{"formula": "rhombohedral Li2RbAsCl6", "sg": "R-3", "xc": "GGA-PBEsol", "C33 [GPa]": 25.79, "C44 [GPa]": 5.29, "Poisson's ratio (Hill)": 0.278, "longitudinal sound speed in the polycrystalline material [km/s]": 3.409, "transverse sound velocity v_t of the polycrystalline aggregate [km/s]": 1.891, "θ_D^el [K]": 209.6}
{"formula": "Ca2SiSe4", "sg": "Cmmm", "xc": "HSEsol", "strong optical absorption onset E_onset at 10 μm⁻¹ [eV]": 2.966, "reflectivity at 589 nm [%]": 20.05, "refractive index at 589 nm": 2.609, "extinction coefficient κ (λ = 589 nm)": 0.167, "refractive index at 193 nm": 2.256, "extinction coefficient κ (λ = 193 nm)": 2.118}
{"formula": "monoclinic In2Se5", "sg": "Cc", "case": "-3% uniaxial strain along [100]", "xc": "rev-vdW-DF2", "average electron effective mass [m_e]": 0.23}
{"formula": "orthorhombic PtWGe", "sg": "Pnma", "xc": "r²SCAN", "remark": "doubtful: the cell's symmetry or starting geometry may have kept it from a lower structure", "E_form [eV/atom]": 0.09}
{"formula": "tetragonal NbHfN", "sg": "P4/nmm", "xc": "GGA-PBEsol", "remark": "without LO-TO splitting", "highest Γ-point phonon frequency [cm⁻¹]": 549}
{"formula": "orthorhombic AgCaSb", "sg": "Pnma", "case": "+0.5% biaxial strain in the (001) plane", "xc": "GGA-PBEsol", "cell volume per atom [Å³ per atom]": 24.1, "measured": "unstrained AgCaSb (Pnma): volume 24.75 Å³/atom (diffraction)"}
{"formula": "α-magnesium sesquicarbide", "xc": "GGA-PBEsol", "cell volume per atom [Å³ per atom]": 12.5}
{"formula": "CoPt12Ni3", "sg": "P4/mmm", "xc": "SOGGA", "remark": "doubtful: it includes the strain energy of another functional's geometry", "E_form [eV/atom]": -0.07}
{"formula": "tetragonal CrTi4N4", "sg": "I4/m", "case": "+1.2% biaxial strain in the (001) plane", "xc": "r²SCAN", "cell volume per atom [Å³ per atom]": 10.4}
{"formula": "tetragonal Ga4Ta2Sc", "sg": "I4/mmm", "case": "-0.75% biaxial strain in the (001) plane", "xc": "GGA-PBEsol", "density of electronic states g(E) within roughly 0.2 eV on either side of the Fermi level [states/eV per atom]": 0.383, "elastic strain energy [meV atom⁻¹]": 1.819, "average of the two in-plane principal stresses (tension taken as positive) [GPa]": -2.254}
{"formula": "YSi2", "sg": "Fm-3m", "xc": "r²SCAN+SOC", "density of electronic states g(E) within roughly 0.2 eV on either side of the Fermi level [states/eV per atom]": 0.527, "avg. Fermi velocity v_F [10⁵ m/s]": 7.794, "energy relative to the I41/amd phase [meV atom⁻¹]": 797.9}
{"formula": "triclinic Al5Ga3As8", "sg": "P1", "xc": "GGA-PBEsol", "cell volume per atom [Å³ per atom]": 22.8}